Calculated properties

compound  space group  expt.  functional  calculated band-gap energy [eV]
BiCdO2I  I4mm  BiCdO2I (alloy, I4/mmm): band gap 2.52 eV (nanostructure, optical absorption edge)  HSE  2.52
TlAg2PSe4  I-42m  -  HSE  1.44
Au3TeBr  R3m  -  HSE  2.45
Li2PdC2  P-3m1  -  HSE  0.44
NaRu4P4  P4/nmm  -  r²SCAN+rVV10  0.00
Li2MgF4  P4_122  -  r²SCAN0  11.57
NaSnVO4  Imma  -  HSE  2.80
calcium tellurite  P2_1  -  DD-r²SCANH with spin-orbit coupling  5.76